First-principles data

CaCu2O4 [I41/a], Sr substituting for Ca, 1 in 4
functional: hybrid DFT (HSE06)
computed widest gap near the Fermi level: 2.188 eV
computed gap between filled and empty levels: 2.188 eV

ordered K0.5Li0.5Br [Cmcm, orthorhombic]
functional: hybrid DFT (HSE06)
computed widest gap near the Fermi level: 5.507 eV
computed gap between filled and empty levels: 5.507 eV

ZnV2O6 [Amm2, orthorhombic]
functional: optPBE-vdW
computed widest gap near the Fermi level: 1.553 eV
computed gap between filled and empty levels: 1.553 eV
measured: ZnV2O6 (C2/m): band gap 2.09 eV (powder, diffuse reflectance)

HfGeO4 [C2/c, monoclinic], silicon-for-germanium substitution (SiGe), 1 out of 4
functional: DD-RSH-CAM
computed widest gap near the Fermi level: 7.538 eV
computed gap between filled and empty levels: 7.538 eV

MgAg2GeSe4 [I-4, tetragonal]
functional: r²SCAN+rVV10
computed widest gap near the Fermi level: 0.988 eV
computed gap between filled and empty levels: 0.988 eV

LiCuAl2Se4 [I-42m, tetragonal], gallium-for-aluminum substitution (GaAl), 1 out of 8
functional: hybrid DFT (HSE06)
computed widest gap near the Fermi level: 2.336 eV
computed gap between filled and empty levels: 2.336 eV

SnGe7Se8 [Pm], Bi substituting for Ge (site 5 of 7), 1 in 14
functional: vdW-DF2
computed widest gap near the Fermi level: 0.963 eV
computed gap between filled and empty levels: 0.000 eV

ordered AuBr0.5I0.5 [Cmme, orthorhombic], neutral iodine antisite on the bromine site (IBr), 32-site supercell
functional: DD-r²SCANH
computed widest gap near the Fermi level: 2.637 eV
computed gap between filled and empty levels: 2.637 eV

ordered AlP0.5As0.5 [P3m1, trigonal]
functional: r²SCAN+rVV10
computed widest gap near the Fermi level: 1.958 eV
computed gap between filled and empty levels: 1.958 eV

sellaite (MgF2), oxygen-for-fluorine substitution (OF), dopant: O, 6.25%
functional: hybrid DFT (HSE06)
computed widest gap near the Fermi level: 4.389 eV
computed gap between filled and empty levels: 4.389 eV
net spin moment of the cell: 1 μB
largest spin moment on one atom: 0.810 μB
measured: undoped MgF2 (P42/mnm): band gap 12.0 eV

SrYCuS3 [P21/m], neutral S vacancy (next to 2 Sr and 3 Y), 36-atom cell
functional: DD-r²SCANH
computed widest gap near the Fermi level: 1.032 eV
net spin moment of the cell: 0.001 μB
largest spin moment on one atom: 0.005 μB

CdZn2SSe2 [I-4m2, tetragonal], neutral interstitial hydrogen atom (H_i), 30-site supercell
functional: hybrid DFT (HSE06)
computed widest gap near the Fermi level: 1.316 eV
computed gap between filled and empty levels: 0.510 eV
net spin moment of the cell: 1 μB
largest spin moment on one atom: 0.149 μB